Calculated properties

According to r2SCANh, Pb substituting for Ba (9-fold site) in Ba4Hf3O10 (I4/mmm) (1 in 8) has a computed maximum bandgap in the neighbourhood of the Fermi energy of 4.491 eV and a computed energy of the lowest unoccupied state relative to the highest occupied state of 4.491 eV.

According to HSE, Ru_Bi in bismuth oxyselenide (I4/mmm) (10% Ru) has a computed maximum bandgap in the neighbourhood of the Fermi energy of 0.708 eV, a computed energy of the lowest unoccupied state relative to the highest occupied state of 0.000 eV, a total magnetic moment per cell of 1 Bohr magnetons and a highest spin moment of any atom of 1.100 Bohr magnetons.

According to GGA-PBEsol, a neutral Tl interstitial in MgTlF3 (Pm-3m) (40-atom cell) has a computed maximum bandgap in the neighbourhood of the Fermi energy of 0.617 eV and a computed energy of the lowest unoccupied state relative to the highest occupied state of 0.000 eV.

At the r²SCAN level, Rb_Ba in rocksalt barium polonide (1 in 16) shows a computed maximum bandgap in the neighbourhood of the Fermi energy of 1.905 eV and a computed energy of the lowest unoccupied state relative to the highest occupied state of 0.000 eV.

According to r²SCAN, Hf substituting for Cu in CuCNS (P63mc) (1 in 8) has a computed maximum bandgap in the neighbourhood of the Fermi energy of 0.820 eV and a computed energy of the lowest unoccupied state relative to the highest occupied state of 0.430 eV. Experiment gives undoped CuCNS (P63mc) a band gap of 3.6 eV.

According to HSE, Cl_S in gadolinium fluorosulfide (P4/nmm) (1 in 8) has a computed maximum bandgap in the neighbourhood of the Fermi energy of 1.804 eV and a computed energy of the lowest unoccupied state relative to the highest occupied state of 0.000 eV. In the lab, undoped GdSF (P4/nmm) shows a band gap of 2.53 eV (optical absorption edge).

At the B3PW91 level, P_O (site 2 of 4) in monocalcium aluminate (P2₁/m) (12.5% P) shows a computed maximum bandgap in the neighbourhood of the Fermi energy of 2.321 eV and a computed energy of the lowest unoccupied state relative to the highest occupied state of 0.000 eV.

According to r2SCAN+rVV10, Bi_Nb (site 1 of 2) in niobium trisulfide-I (1 in 8) has a computed maximum bandgap in the neighbourhood of the Fermi energy of 0.611 eV and a computed energy of the lowest unoccupied state relative to the highest occupied state of 0.611 eV. When undoped NbS3 (P-1) is measured, the band gap is 1.0 eV (photoconduction edge).

At the HSE level, CuZn₂AlS₄ (I-42m) shows a computed maximum bandgap in the neighbourhood of the Fermi energy of 3.087 eV and a computed energy of the lowest unoccupied state relative to the highest occupied state of 3.087 eV.

According to HSE, Sb_As in Ga₃P₂As (C2/m) (1 in 6) has a computed maximum bandgap in the neighbourhood of the Fermi energy of 1.126 eV and a computed energy of the lowest unoccupied state relative to the highest occupied state of 1.126 eV.

At the LDA level, V_Ga⁰ in GaAlBN₃ (P2₁) (36-atom cell) shows a computed maximum bandgap in the neighbourhood of the Fermi energy of 3.331 eV and a computed energy of the lowest unoccupied state relative to the highest occupied state of 0.027 eV.

At the DD-RSH-CAM level, monoclinic gallium(III) selenide shows a computed maximum bandgap in the neighbourhood of the Fermi energy of 2.443 eV and a computed energy of the lowest unoccupied state relative to the highest occupied state of 2.443 eV. In the lab, it shows a band gap of 1.96 eV (β, 300 K, indirect, electroabsorption).

At the HSE level, Pb₂SeO₄F₂ (C2/c) shows a computed maximum bandgap in the neighbourhood of the Fermi energy of 4.890 eV and a computed energy of the lowest unoccupied state relative to the highest occupied state of 4.890 eV.

According to LDA, BiAlO₃ (P4mm) has a computed maximum bandgap in the neighbourhood of the Fermi energy of 1.746 eV and a computed energy of the lowest unoccupied state relative to the highest occupied state of 1.746 eV.

At the HSE level, a sheet of AsP shows a computed maximum bandgap in the neighbourhood of the Fermi energy of 2.533 eV and a computed energy of the lowest unoccupied state relative to the highest occupied state of 2.533 eV.

At the HSE level, Se_Br (site 2 of 2) in Fr₅AuBr₄ (Fmmm) (1 in 12) shows a computed maximum bandgap in the neighbourhood of the Fermi energy of 1.679 eV, a computed energy of the lowest unoccupied state relative to the highest occupied state of 0.709 eV and a total magnetic moment per cell of 1 Bohr magnetons.

According to HSE, Arᵢ⁰ in RaThN₂ (P6₃/mmc) (32-atom cell) has a computed maximum bandgap in the neighbourhood of the Fermi energy of 1.472 eV and a computed energy of the lowest unoccupied state relative to the highest occupied state of 1.472 eV.

At the DD-r2SCANH level, Te_Se (site 4 of 5) in WMo₃S₃Se₅ (Pm) (1 in 10) shows a computed maximum bandgap in the neighbourhood of the Fermi energy of 1.222 eV and a computed energy of the lowest unoccupied state relative to the highest occupied state of 1.222 eV.

At the HSE level, galena (PbS) (Fm-3m) shows a computed maximum bandgap in the neighbourhood of the Fermi energy of 0.874 eV and a computed energy of the lowest unoccupied state relative to the highest occupied state of 0.874 eV. When PbS (Fm-3m) is measured, the band gap is 0.42 eV (300 K).

According to M06-SX, Pd_Ni in 2H-barium nickelate (P6₃/mmc) (1 in 6) has a computed maximum bandgap in the neighbourhood of the Fermi energy of 3.677 eV and a computed energy of the lowest unoccupied state relative to the highest occupied state of 3.677 eV.

According to r2SCAN+D3(BJ), N_O in BaSr₃Sb₂O (I4mm) (1 in 5) has a computed maximum bandgap in the neighbourhood of the Fermi energy of 1.134 eV and a computed energy of the lowest unoccupied state relative to the highest occupied state of 0.000 eV.

At the GGA-PBEsol level, Ba₂SrPbSe₄ (P2/m) shows a computed maximum bandgap in the neighbourhood of the Fermi energy of 1.982 eV and a computed energy of the lowest unoccupied state relative to the highest occupied state of 1.982 eV.

At the DSH level, Te substituting for Po in K3TaSe2Po2 (Fmm2) (1 in 8) shows a computed maximum bandgap in the neighbourhood of the Fermi energy of 2.767 eV and a computed energy of the lowest unoccupied state relative to the highest occupied state of 2.767 eV.

According to HSE12, V_Ag⁰ in AgGeTaO₅ (C2/c) (32-atom cell) has a computed maximum bandgap in the neighbourhood of the Fermi energy of 3.767 eV, a computed energy of the lowest unoccupied state relative to the highest occupied state of 0.000 eV, a total magnetic moment per cell of 1 Bohr magnetons and a highest spin moment of any atom of 0.263 Bohr magnetons.

At the HSE level, P_S (next to 4 Cd) in BeCd₄S₅ (I-4) (1 in 15) shows a computed maximum bandgap in the neighbourhood of the Fermi energy of 1.790 eV, a computed energy of the lowest unoccupied state relative to the highest occupied state of 0.293 eV, a total magnetic moment per cell of 0.997 Bohr magnetons and a highest spin moment of any atom of 0.258 Bohr magnetons.

At the evGW0@r2SCAN level, a neutral S vacancy (site 1 of 3) in Pb3SnS4 (Pmn21) (32-atom cell) shows a computed maximum bandgap in the neighbourhood of the Fermi energy of 0.437 eV and a computed energy of the lowest unoccupied state relative to the highest occupied state of 0.437 eV.

At the HSE12s level, a sheet of AsP3 shows a computed maximum bandgap in the neighbourhood of the Fermi energy of 2.590 eV and a computed energy of the lowest unoccupied state relative to the highest occupied state of 2.590 eV.

At the r²SCAN level, Pb_Sr (10-fold site) in strontium oxychloride (P6₃mc) (1 in 16) shows a computed maximum bandgap in the neighbourhood of the Fermi energy of 4.385 eV and a computed energy of the lowest unoccupied state relative to the highest occupied state of 4.385 eV.

At the optB88-vdW level, Nb substituting for Se (site 1 of 2) in β-SeO2 (Pmc21) (1 in 8) shows a computed maximum bandgap in the neighbourhood of the Fermi energy of 2.912 eV and a computed energy of the lowest unoccupied state relative to the highest occupied state of 0.576 eV.

According to r²SCAN, Sr6S5Se (C2/m) has a computed maximum bandgap in the neighbourhood of the Fermi energy of 2.858 eV and a computed energy of the lowest unoccupied state relative to the highest occupied state of 2.858 eV.

According to LDA, Pb substituting for Bi in K2YBiS4 (P2/m) (1 in 4) has a computed maximum bandgap in the neighbourhood of the Fermi energy of 1.881 eV and a computed energy of the lowest unoccupied state relative to the highest occupied state of 0.000 eV.

At the HSE level, Zn substituting for In (site 2 of 6) in In3GaP4 (R3m) (1 in 18) shows a computed maximum bandgap in the neighbourhood of the Fermi energy of 1.190 eV and a computed energy of the lowest unoccupied state relative to the highest occupied state of 0.000 eV. Experimentally, In0.75Ga0.25P (P63mc) has a band gap of 1.6 eV (nanostructure, 10 K, photoluminescence assigned to band-to-band emission).